1. cubic TlMnCl<sub>3</sub>: DFT-LDA calculated band gap 1.71 eV
2. Ti<sub>3</sub>O<sub>5</sub>(OH)<sub>2</sub> in C2/m, monoclinic: GGA-PBEsol calculated band gap 3.14 eV [lab value: Ti3O5(OH)2 (layered trititanate, C2/m): band gap 3.65 eV (nanostructure, UV-vis diffuse reflectance)]
3. alpha-Sn: HSE06+D3 calculated band gap 0.00 eV [lab value: band gap 0.0 eV (α, 300 K)]
4. monoclinic MoO<sub>2</sub> in P2<sub>1</sub>/c, monoclinic: rev-vdW-DF2 calculated band gap 0.00 eV
5. RbFeMo<sub>2</sub>O<sub>8</sub> in P-3m1, trigonal: r²SCANh calculated band gap 3.45 eV
6. La<sub>2</sub>ZrS<sub>5</sub> in Pnma, orthorhombic, r2SCAN-optimized structure: LC-ωPBE calculated band gap 6.52 eV
7. RbY(TeO3)2 in Pnma: B3LYP calculated band gap 5.04 eV
8. γ-Ge<sub>3</sub>N<sub>4</sub>, r2SCAN-optimized structure: HSE06 with spin-orbit coupling calculated band gap 3.42 eV
9. Nb<sub>3</sub>Se<sub>5</sub>Cl<sub>7</sub> in P2<sub>1</sub>/m, monoclinic: HSE06+D3 calculated band gap 1.98 eV [lab value: band gap 1.49 eV (monoclinic, 300 K)]
10. CaZn2P2 in P-3m1, on the r2SCAN structure: LC-ωPBE calculated band gap 5.72 eV
11. RbSn<sub>2</sub>Br<sub>5</sub> in I4/mcm, tetragonal, at the r2SCAN+rVV10 geometry: QSGW calculated band gap 4.62 eV [lab value: optical gap 3.2 eV (powder, optical spectroscopy)]
12. La4FeSb2S10 in Pbcm, on the r2SCAN structure: HISS calculated band gap 2.80 eV [lab value: La4FeSb2S10 (phase not stated): optical gap 1.0 eV]
13. chalcopyrite CdSiAs<sub>2</sub> in I-42d, tetragonal: revTPSS calculated band gap 0.84 eV [lab value: band gap 1.6 eV (chalcopyrite, 298 K)]
14. InF<sub>3</sub> in R-3c, rhombohedral, r2SCAN-optimized structure: r²SCAN0 calculated band gap 7.74 eV [lab value: band gap 8.2 eV]
15. Cu3SbSe3 in Pnma: HSE06, corrected for spin-orbit coupling calculated band gap 1.46 eV [lab value: band gap 0.95 eV (powder, 295 K, optical absorption edge)]
16. CaI2 in P-3m1, on the r2SCAN+rVV10 structure: G₀W₀@r²SCAN calculated band gap 6.08 eV [lab value: band gap 6.0 eV]
17. Sr<sub>2</sub>Bi<sub>2</sub>O<sub>5</sub> in Pnma, orthorhombic, r2SCAN-optimized structure: HSE calculated band gap 3.20 eV
18. delta-Er<sub>2</sub>S<sub>3</sub> in P2<sub>1</sub>/m, monoclinic, r2SCAN-optimized structure: PBE0 (remark: 4f levels left out) calculated band gap 3.00 eV [lab value: band gap 2.58 eV (monoclinic, single crystal)]
19. BiTeI in P3m1, trigonal, at the r2SCAN+rVV10 geometry: HSE calculated band gap 1.69 eV [lab value: optical gap 0.46 eV (E parallel to c, possibly direct transition)]
20. CsSc(SeO3)2 in Pnma, on the r2SCAN structure: DD-r²SCANH with spin-orbit coupling calculated band gap 7.45 eV [lab value: optical gap 5.2 eV (298 K, UV-vis diffuse reflectance)]
21. rock salt PbSe, at the r2SCAN+rVV10 geometry: HSE calculated band gap 0.72 eV [lab value: band gap 0.26 eV (NaCl type, at L)]
22. KTP-type RbTiO(AsO<sub>4</sub>): B3LYP calculated band gap 5.23 eV
23. marcasite-type OsP<sub>2</sub> in Pnnm, orthorhombic, r2SCAN-optimized structure: G₀W₀@r²SCAN calculated band gap 1.18 eV [lab value: optical gap 1.2 eV (ceramic, 298 K, diffuse reflectance)]
24. cubic perovskite KTaO<sub>3</sub>, r2SCAN-optimized structure: r²SCAN with spin-orbit coupling calculated band gap 2.48 eV [lab value: band gap 3.5 eV (powder, diffuse reflectance)]
25. hexagonal La<sub>2</sub>O<sub>2</sub>S, r2SCAN-optimized structure: HSE06 with spin-orbit coupling calculated band gap 4.06 eV
26. LiSrAl<sub>3</sub>N<sub>4</sub> in P-1, triclinic, r2SCAN-optimized structure: G₀W₀@r²SCAN calculated band gap 4.81 eV [lab value: optical gap 4.7 eV]
27. rock-salt YbS in Fm-3m: HSEsol calculated band gap 0.77 eV [lab value: optical gap 0.98 eV (optical spectroscopy)]
28. EuSe<sub>2</sub> in I4/mcm, tetragonal: PBE0 calculated band gap 1.81 eV
29. LiOH in P4/nmm: HSE calculated band gap 5.82 eV
30. orpiment (As<sub>2</sub>S<sub>3</sub>), at the r2SCAN+rVV10 geometry: CAM-B3LYP calculated band gap 5.51 eV [lab value: band gap 2.5 eV (monoclinic)]
31. CsDyCdSe<sub>3</sub> in Cmcm, orthorhombic: PBE0 (remark: 4f levels left out) calculated band gap 3.73 eV [lab value: band gap 2.57 eV (single crystal, (010) face)]
32. CsSnI<sub>3</sub> in Pnma, orthorhombic, at the r2SCAN+rVV10 geometry: HSE (remark: it relaxed far from the starting structure) calculated band gap 1.08 eV